First-principles data

Formula; Symmetry; Case; Functional; Remark; Result; experiment
ordered Cd0.5Zn0.5S; -; thin (110)-oriented layer, thickness ≈ 10 Å, indexed as {21-30} in the underlying hexagonal cell, O substituted for the outermost S; HSE06; -; calculated band gap 3.1 eV; -
tetragonal lanthanum ruthenium telluride (La3RuTe2); I4/mmm, No. 139; -; r²SCAN; -; average DOS within approximately ±0.4 eV of the Fermi level 0.435 states/eV per atom; -
K3InBr4; I4/mmm; (100) surface, 6.5 Å film; r²SCAN+D3(BJ)-ATM; -; calculated lowest direct bandgap 3.530 eV; -
tetragonal lanthanum nickel aluminum phosphide (La2Ni4AlP3); P-4m2, No. 115; neutral missing La atom (v_La), 30-site supercell; LDA; -; average DOS within approximately ±0.4 eV of the Fermi level 0.608 states/eV per atom; -
cubic tin dioxide(001) surface; Fd-3m, No. 227; slab thickness = 9.0 Å; LDA; -; calculated lowest direct bandgap 1.136 eV; SnO2 (P42/mnm): band gap = 3.5 eV (n-type electrode)
α-GeSe; Pnma; -; r²SCAN+rVV10; -; "lattice parameter a 11.03 Å; lattice constant b 3.805 Å; ρ_calc 5.312 g/cm3; average nearest-neighbor distance ⟨d_NN⟩ 2.554 Å; mean bond length at the Ge site for 3-fold coordination 2.561 Å"; a = 10.833, b = 3.836, c = 4.395 Å (orthorhombic alpha-GeSe, single crystal, 250.7 K, Pnma setting, single-crystal XRD, on the paper's own axes), density = 5.52 g/cm³ (orthorhombic)
hexagonal calcium palladium antimonide (Ca2Pd6Sb3); P-62m, No. 189; (10-10)-oriented surface, slab thickness = 13.2 Å; HSE06; -; calculated band gap 0.0 eV; -
orthorhombic tritin tetroxide; Pbam, No. 55; -; PBEsol; -; "lattice parameter a 7.283 Å; lattice constant b 9.422 Å; c-axis length 3.250 Å; ρ_calc 6.256 g/cm3; average nearest-neighbor distance ⟨d_NN⟩ 2.109 Å; minimum atomic pair distance r_min 2.065 Å"; -
orthorhombic Mg-Ag-In compound Mg8Ag2In; Imm2, No. 44; Cd-for-In substitution (Cd_In), 1-in-4 replacement; r²SCAN+rVV10; -; ΔE_sub 0.1 eV; -
Ni8In2P; P4/mmm; -; HSE06; -; average DOS within approximately ±0.4 eV of the Fermi level 0.377 states/eV per atom; -
WPtAu; P4/nmm; (100) surface, 5.5 Å film; TM; -; electron work function 5.0 eV; -
hexagonal Ti-Ir compound TiIr3(10-10) surface; P63/mmc, No. 194; slab thickness = 9.5 Å; HISS; doubtful; average DOS within approximately ±0.2 eV of the Fermi level 0.471 states/eV per atom; -